Crystal & Space group & Functional & Result & experimental value \\
\hline
rhombohedral KCd$_2$Zn$_2$As$_2$P & #166 & r2SCAN meta-GGA & As quadrupolar coupling magnitude 15.0 MHz; highest As NQR frequency 7.51 MHz; phosphorus electric field gradient (V$_{zz}$) -1.10 ×10²¹ V/m²; P quadrupolar asymmetry parameter η$_Q$ 0.00 & - \\
monoclinic LiPaCl$_5$ & #15 & HSE06 hybrid DFT & calculated band gap E$_g$ 3.3 eV & - \\
tetragonal Y$_2$Pt$_3$AlSi$_4$ & #115 & r2SCAN meta-GGA & elastic constant C$_{11}$ 212 GPa; elastic constant C$_{12}$ 89.9 GPa; elastic constant C$_{13}$ 141 GPa; elastic constant C$_{33}$ 209 GPa; elastic constant C$_{44}$ 67.1 GPa; elastic constant C$_{66}$ 55.8 GPa & - \\
YPt2Si & Pnma & r2SCAN meta-GGA & shear modulus 54.5 GPa; Young's modulus E 147 GPa; Poisson ratio (ν) 0.34; ρ$_{calc}$ 12.1 g cm⁻³; bulk modulus B 152 GPa; Ranganathan–Ostoja-Starzewski anisotropy index 1.0 & - \\
tetragonal YPt$_2$Ag & #139 & r2SCAN meta-GGA & free-carrier plasma frequency 4.95 eV; RMS Fermi velocity 7.70 ×10⁵ m/s; λ × ρ$_0$ 16.6 ×10⁻¹⁶ Ω m²; minimum plasma frequency 4.84 eV; maximum plasma frequency 5.00 eV; resistivity–mean free path product along the best axis 15.9 ×10⁻¹⁶ Ω m² & - \\
monoclinic KAu(IO$_3$)$_4$ & #5 & r2SCAN meta-GGA & elastic constant C$_{44}$ 14.2 GPa; elastic constant C$_{55}$ 21.7 GPa; elastic constant C$_{66}$ 13.7 GPa; elastic constant C$_{15}$ -1.2 GPa; elastic constant C$_{25}$ -5.5 GPa; elastic constant C$_{35}$ 8.1 GPa & - \\
hexagonal Mg$_5$Pd & #189 & r2SCAN meta-GGA & formation enthalpy -0.2 eV atom⁻¹ & - \\
rhombohedral Ag$_3$TeSe & #155 & r2SCAN meta-GGA & average Ag Bader charge 0.25 e; average Te Bader charge -0.20 e; average Se Bader charge -0.55 e & - \\
tetragonal YRh$_4$Ge$_6$ & #121 & r2SCAN meta-GGA & partial DOS of Y 4d states at E$_F$ per eV and Y atom 0.29; partial DOS of Rh 4d states at E$_F$ per eV and Rh atom 0.34; partial DOS of Ge 4s states at E$_F$ per eV and Ge atom 0.031; partial DOS of Ge 4p states at E$_F$ per eV and Ge atom 0.23 & - \\
tetragonal molybdenum(V) oxide (Mo$_2$O$_5$) & #82 & r²SCAN+U & K$_0$ 144 GPa & - \\
triclinic C$_{12}$H$_{12}$N$_4$O$_4$Zn & #2 & r²SCAN+rVV10 & K/G 3.20; longitudinal wave velocity 3.30 km s⁻¹; transverse wave speed c$_T$ 1.55 km s⁻¹; mean acoustic wave velocity 1.74 km s⁻¹; Debye temperature 242 K; amorphous limit of the lattice thermal conductivity 0.77 W/m-K & - \\
cubic neodymium hexaboride (NdB$_6$) & #221 & r2SCAN meta-GGA & formation enthalpy -0.5 eV atom⁻¹ & formation enthalpy -327 kJ/mol, or -0.484 eV per atom (at 298 K) \\
hexagonal Sr$_2$CuZn$_2$P$_3$ & #194 & r2SCAN meta-GGA & band gap pressure coefficient -17.7 meV/GPa; calculated band gap volume deformation potential 1.25 eV; calculated direct band gap deformation potential ∂E$_g$,dir/∂ln V -1.86 eV; bulk modulus B 70.6 GPa & - \\
monoclinic NiPd$_2$Sn$_4$ & #12 & r2SCAN meta-GGA & volume per atom 20 A^3/atom & - \\
tetragonal La$_5$Ga$_3$ & #140 & r2SCAN meta-GGA & partial DOS of La 5d states at E$_F$ per eV and La atom 1.04; partial DOS of La 4f states at E$_F$ per eV and La atom 0.098; partial DOS of Ga 4s states at E$_F$ per eV and Ga atom 0.030; partial DOS of Ga 4p states at E$_F$ per eV and Ga atom 0.37 & - \\
monoclinic LaCuBr$_4$ & #15 & r²SCAN+rVV10 shifted to the HSE06 gap & direct absorption onset at α = 1 μm⁻¹ 4.09 eV; calculated blueshift of the absorption onset from the bandgap 0.14 eV; direct absorption onset at α = 10 μm⁻¹ 4.23 eV; direct optical absorption coefficient α at λ = 589 nm 0.00 per μm; ideal solar cell efficiency for a 0.5 μm thick absorber with direct absorption only 0.0 % & - \\
orthorhombic SrIn$_4$S$_7$ & #59 & r²SCAN+rVV10 & E_above_hull 84 meV atom⁻¹; crystal binding energy relative to isolated atoms 3.83 eV atom⁻¹; ρ$_{calc}$ 4.21 g cm⁻³ & - \\
Ti2NbSnN & Cmcm & r2SCAN meta-GGA & density of states at the Fermi level with spin-orbit coupling 0.58 per eV per atom & - \\
monoclinic MnAu$_2$Br$_6$ & #15 & r²SCAN+U+rVV10 & size of the spin moment per manganese atom with spin-orbit interaction included 4.25 μB; net spin moment with SOC 4.15 μB per formula unit & - \\
monoclinic Co$_2$Rh$_4$Pt$_3$ & #12 & HSE06 hybrid DFT & calculated band gap E$_g$ 0.0 eV & - \\
Mg3Rh2Cu & Cmmm & r2SCAN meta-GGA & ħω_p (intraband, unscreened) 4.93 eV; minimum unscreened plasma energy over polarizations 3.99 eV; lowest-energy plasmon 14.87 eV; quasi-static Q$_{LSPR}$ (−ε$_1$/ε$_2$) at 633 nm 0.49; total solar absorptance of an opaque surface 36 %; daylight transmission at 10 nm thickness 28 % & - \\
Ni9GaAs2 & P4/mmm & r2SCAN meta-GGA & free-carrier plasma frequency 2.35 eV; RMS Fermi velocity 2.38 ×10⁵ m/s; λ × ρ$_0$ 23.0 ×10⁻¹⁶ Ω m²; minimum plasma frequency 1.93 eV; maximum plasma frequency 2.53 eV; resistivity–mean free path product along the best axis 20.4 ×10⁻¹⁶ Ω m² & - \\
AgBiO(SeO4) & C2/c & HSE06 hybrid DFT & calculated band gap E$_g$ 1.7 eV & - \\
Pt2CoGa & I4/mmm & r2SCAN meta-GGA & real part ε$_1$ of the complex permittivity for 633 nm light 2.8; dielectric loss factor ε″ at 633 nm wavelength 23 & - \\